Simulation summary

PBEsol+D3(BJ) gives ZrGe$_{3}$ in Cmcm a volume of 17.3 Å³ per atom. r2SCAN+rVV10 gives NiPt$_{8}$ in I4/mmm a volume of 14.7 Å³ per atom. r2SCAN meta-GGA predicts that Zr2Ni3Ir in R-3m has a volume of 14.5 Å³ per atom. DFT (PBEsol) gives SnPd$_{2}$ in P$\bar{6}$2m a volume of 16.6 Å³ per atom. DFT (PBEsol) predicts that Ni$_{2}$ScGe$_{3}$ in I4/mmm has a volume of 15.3 Å³ per atom. SevenNet-l3i5 (machine-learned potential) predicts that Ta2VO6 in C2/m has a volume of 13.0 Å³ per atom. Experimentally, Ta2VO6 (P42/mnm) has a volume of 11.05 Å³/atom (diffraction). DFT (PBEsol) gives Ir$_{2}$MoHg in P4/mmm a volume of 15.6 Å³ per atom. PET-OMat-S+D3(BJ) (machine-learned potential) gives ordered Cd$_{0.75}$Zn$_{0.25}$S$_{0.25}$Te$_{0.5}$Se$_{0.25}$ in Pm a volume of 29.1 Å³ per atom. PET-MAD-S 1.6 (machine-learned potential) gives CaPdIn4 in Cmcm a volume of 23.6 Å³ per atom. HSE06+D3 predicts that ordered Hf$_{0.5}$Zr$_{0.5}$Se$_{3}$ in P$\bar{1}$ has a volume of 24.0 Å³ per atom. r2SCAN+D3(BJ) predicts that ordered Zr$_{0.25}$Ti$_{0.75}$Te$_{3}$ in Cm has a volume of 27.7 Å³ per atom. PET-OMAD-S (machine-learned potential) predicts that SnZn$_{2}$Ag$_{2}$ in P4/mbm has a volume of 17.5 Å³ per atom.